[r2SCAN] Hf2ZrTiN4 (P4/mmm), Nb substituting for Zr, 1 in 4: lattice parameter along the a axis = 4.473 Å, cell parameter along the c axis = 4.474 Å, average distance from the dopant site to its 6 nearest neighbors = 2.239 Å, ΔV/V (per-atom volumes) = -0.783 %
[PBEsol] PrTlMo2O8 (P4/nnc): lattice parameter along the a axis = 6.223 Å, cell parameter along the c axis = 9.539 Å; vs expt.: a = 6.317, c = 9.553 Å (single crystal, X-ray diffraction)
[r2SCAN+D3(BJ)] ZrTe5 (Cmcm), Bi substituting for Zr, 1 in 6: lattice parameter along the a axis = 4.042 Å, b = 14.96 Å, cell parameter along the c axis = 13.72 Å, average distance from the dopant site to its 8 nearest neighbors = 3.177 Å, ΔV/V (per-atom volumes) = 2.473 %
[HSE06+D3] NaAlP2Se6 (C2): lattice parameter along the a axis = 6.405 Å, b = 11.10 Å, cell parameter along the c axis = 7.217 Å, calculated density = 3.948 g/cm3, ⟨dNN⟩ = 2.310 Å, cell angle beta (conventional cell) = 106.2 deg
[HSE06+D3] RhSeI (P2_1/m) (remark: doubtful: two programs disagree under rev-vdW-DF2): lattice parameter along the a axis = 6.299 Å
[PBEsol] Co6NiGe4 (P3m1): lattice parameter along the a axis = 3.917 Å, cell parameter along the c axis = 9.790 Å
[r2SCAN] Mg2Si2PAs3 (C2), Ge dopant on a P site, 1 of 4 replaced: lattice parameter along the a axis = 12.14 Å, b = 5.931 Å, cell parameter along the c axis = 5.846 Å, average distance from the dopant site to its 4 nearest neighbors = 2.520 Å, ΔV/V (per-atom volumes) = 1.163 %
[r2SCAN] Ir27AuRh4 (Cmmm): lattice parameter along the a axis = 10.87 Å, b = 10.88 Å, cell parameter along the c axis = 7.696 Å
[HSE06] Rb2ReFCl5 (I4mm), S dopant on a Cl site (site 1 of 2), 1 of 20 replaced: lattice parameter along the a axis = 7.250 Å, cell parameter along the c axis = 9.768 Å, mean shortest interatomic distance from the doping site = 2.087 Å, ΔV/V (per-atom volumes) = -0.248 %
[r2SCAN] Ti2SiAsTe2, ultrathin sheet: lattice parameter along the a axis = 3.601 Å, separation of the outermost nuclei along the surface normal = 6.584 Å
[r2SCAN] PdTl2 (I4/mcm): lattice parameter along the a axis = 6.800 Å, cell parameter along the c axis = 5.849 Å; vs expt.: a = 6.712, c = 5.748 Å (diffraction)
[HSE06] CdSbO2Cl (P2_1/m): lattice parameter along the a axis = 6.212 Å, b = 3.971 Å, cell parameter along the c axis = 7.628 Å, calculated density = 5.476 g/cm3, ⟨dNN⟩ = 2.179 Å, cell angle beta (conventional cell) = 103.5 deg
[HSE06] Mg2WO5 (Cmcm), N substituting for O (3-fold site), 1 in 30: lattice parameter along the a axis = 3.791 Å, b = 10.10 Å, cell parameter along the c axis = 10.04 Å, average distance from the dopant site to its 3 nearest neighbors = 2.082 Å, ΔV/V (per-atom volumes) = 0.342 %
[r2SCAN] B2 TiCo, Lu dopant on a Ti site, 1 of 16 replaced: lattice parameter along the a axis = 3.007 Å, average distance from the dopant site to its 8 nearest neighbors = 2.700 Å, ΔV/V (per-atom volumes) = 1.959 %
[r2SCAN] 4H-ZnS: lattice parameter along the a axis = 3.808 Å, cell parameter along the c axis = 12.46 Å; vs expt.: a = 3.814, c = 12.46 Å (4H)
[r2SCAN] Cu2In2SiS6 (Cc): lattice parameter along the a axis = 11.92 Å, b = 6.812 Å, cell parameter along the c axis = 12.01 Å